Computed values

At the GGA-PBEsol level, Pt2Te (P63/mmc) shows an electronic density of states near the Fermi level (within about 0.2 eV) of 0.468 states/eV per atom.

At the r2SCAN meta-GGA level, Al$_5$P$_3$BiSb (R3m) (under +3.6% shear between [1$\bar{1}$00] and [0001]) shows an electronic density of states near the Fermi level (within about 0.2 eV) of 0.049 states/eV per atom, an E(ε) − E(0) of 3.117 meV per atom and a σ$_{shear}$ of 1.130 GPa.

According to r²SCAN+SOC, PtLaP (P6$_3$/mmc) has an electronic density of states near the Fermi level (within about 0.2 eV) of 0.365 states/eV per atom.

At the GGA-PBEsol level, Cd$_2$Ti (P4/nmm) (at the lattice parameters of TiAg$_2$) shows an electronic density of states near the Fermi level (within about 0.2 eV) of 0.623 states/eV per atom, an isotropically averaged Drude plasma energy of 4.817 eV, a basal-plane Drude plasma energy ħω_p of 4.990 eV, an intraband plasma frequency ω$_p$ (E ∥ c) of 4.450 eV, a direction-averaged ρλ of 12.08 10⁻¹⁶ Ω m² and a resistivity–mean free path product in the basal plane of 11.59 10⁻¹⁶ Ω m².

According to HSE06 hybrid DFT, TaRu5 (Cmmm) has an electronic density of states near the Fermi level (within about 0.2 eV) of 0.703 states/eV per atom, an isotropic shear modulus μ (Hill approximation) of 153.8 GPa, a Young's modulus E in the Hill approximation of 397.3 GPa, a polycrystalline Poisson's ratio ν (Hill average) of 0.291, an isotropic aggregate V$_P$ of 6.216 km s⁻¹ and a transverse acoustic velocity v$_T$ in polycrystalline form of 3.374 km s⁻¹.

According to WC, GaPtYSr (Amm2) has an electronic density of states near the Fermi level (within about 0.2 eV) of 0.729 states/eV per atom and a mean Fermi velocity ⟨v$_F$⟩ of 3.168 10⁵ m/s.

According to LDA (VWN), Ag$_2$SrBaAs$_2$ (P$\bar{3}$m1) (at the lattice parameters of BaSrAg$_2$P$_2$) has an electronic density of states near the Fermi level (within about 0.2 eV) of 0.098 states/eV per atom.

At the GGA-PBEsol level, BiZrTi (I4/mmm) shows an electronic density of states near the Fermi level (within about 0.2 eV) of 1.107 states/eV per atom, an isotropic shear modulus μ (Hill approximation) of 18.31 GPa, a Young's modulus E in the Hill approximation of 51.63 GPa, a c$_{11}$ of 109.1 GPa, a c$_{12}$ of 90.54 GPa and a c$_{13}$ of 68.47 GPa.

At the HISS level, Ga$_2$CdZr (P4/mmm) (under 1.5 GPa pressure) shows an electronic density of states near the Fermi level (within about 0.2 eV) of 0.251 states/eV per atom and a mean Fermi velocity ⟨v$_F$⟩ of 9.141 10⁵ m/s.

According to DFT-LDA, BaNi2P4 (I4/mmm) has an electronic density of states near the Fermi level (within about 0.2 eV) of 0.409 states/eV per atom.

According to PBEsol+SOC, SnCoCe$_3$ (Pm$\bar{3}$m) has an electronic density of states near the Fermi level (within about 0.2 eV) of 3.814 states/eV per atom, a maximum site-projected spin moment of 0.442 Bohr magnetons and a highest atom-resolved orbital moment m$_L$ in absolute value of 0.300 Bohr magnetons.

At the BLYP level, tantalum digermanide (Fddd) shows an electronic density of states near the Fermi level (within about 0.2 eV) of 0.333 states/eV per atom.

According to PBEsol+U, LuTi2Mn3 (P4/mmm) has an electronic density of states near the Fermi level (within about 0.2 eV) of 0.974 states/eV per atom, an electron spin polarization in an energy window around E$_F$ of -68.81 % and a maximum site-projected spin moment of 1.463 Bohr magnetons.

At the GGA-PBEsol level, ordered Ti$_{0.25}$Hf$_{0.75}$ (P4/mmm) shows an electronic density of states near the Fermi level (within about 0.2 eV) of 1.672 states/eV per atom, a mean Fermi velocity ⟨v$_F$⟩ of 3.103 10⁵ m/s, an isotropically averaged Drude plasma energy of 5.848 eV, a basal-plane Drude plasma energy ħω_p of 5.349 eV, an intraband plasma frequency ω$_p$ (E ∥ c) of 6.736 eV and a direction-averaged ρλ of 6.006 10⁻¹⁶ Ω m².

According to GGA-PBEsol, Cu$_2$PtTi (P4/mmm) (at the lattice parameters of HfPtCu$_2$) has an electronic density of states near the Fermi level (within about 0.2 eV) of 1.268 states/eV per atom, a mean Fermi velocity ⟨v$_F$⟩ of 2.428 10⁵ m/s, an electron spin polarization in an energy window around E$_F$ of 12.39 % and a maximum site-projected spin moment of 0.488 Bohr magnetons.

According to DFT-LDA, Cu$_5$As (Cmmm) (at the lattice parameters of Fe$_5$As) has an electronic density of states near the Fermi level (within about 0.2 eV) of 0.272 states/eV per atom.

At the GGA-PBEsol level, Hf4RhIn (P4/mmm) (+2.4% biaxial strain in the (001) plane, other dimensions held) shows an electronic density of states near the Fermi level (within about 0.2 eV) of 0.695 states/eV per atom, an E(ε) − E(0) of 19.89 meV per atom and an average in-plane stress (σ$_{xx}$ + σ$_{yy}$)/2 (tensile > 0) of 6.387 GPa.

According to WC, TaWGeSi$_3$ (Amm2) has an electronic density of states near the Fermi level (within about 0.2 eV) of 0.247 states/eV per atom.

At the HSE12s level, PbSi$_3$CGe$_3$ (Amm2) (+0.75% (010) biaxial strain) shows an electronic density of states near the Fermi level (within about 0.2 eV) of 0.214 states/eV per atom, an E(ε) − E(0) of 0.736 meV per atom and an average in-plane stress (σ$_{xx}$ + σ$_{yy}$)/2 (tensile > 0) of 0.822 GPa.

According to optB86b-vdW, B19 AuTi (Pmma) has an electronic density of states near the Fermi level (within about 0.2 eV) of 0.925 states/eV per atom, a mean Fermi velocity ⟨v$_F$⟩ of 2.925 10⁵ m/s, an electron spin polarization in an energy window around E$_F$ of 15.53 % and a maximum site-projected spin moment of 0.675 Bohr magnetons. As measured, AuTi (Pmma) has an ordered moment of 0.15 μB (orthorhombic Pmma, for Ti, neutron diffraction).

According to DFT-LDA, AgCd (P4/nmm) (at the lattice parameters of AuAg) has an electronic density of states near the Fermi level (within about 0.2 eV) of 0.251 states/eV per atom and a mean Fermi velocity ⟨v$_F$⟩ of 12.35 10⁵ m/s.

At the r2SCAN meta-GGA level, GaIrSc$_2$ (Fm$\bar{3}$m) shows an electronic density of states near the Fermi level (within about 0.2 eV) of 0.431 states/eV per atom, a mean Fermi velocity ⟨v$_F$⟩ of 5.235 10⁵ m/s, an isotropic shear modulus μ (Hill approximation) of 52.13 GPa, a Young's modulus E in the Hill approximation of 137.8 GPa, a c$_{11}$ of 176.7 GPa and a c$_{12}$ of 104.8 GPa.

At the HISS level, VZr$_2$Ta$_2$N$_5$ (P$\bar{6}$m2) shows an electronic density of states near the Fermi level (within about 0.2 eV) of 0.307 states/eV per atom.

At the GGA-PBEsol level, In$_2$CuPd$_3$ (P4/mmm) shows an electronic density of states near the Fermi level (within about 0.2 eV) of 0.387 states/eV per atom, a c$_{11}$ of 140.8 GPa, a c$_{12}$ of 152.9 GPa, a c$_{13}$ of 155.5 GPa, a c$_{33}$ of 162.8 GPa and a c$_{44}$ of 61.39 GPa.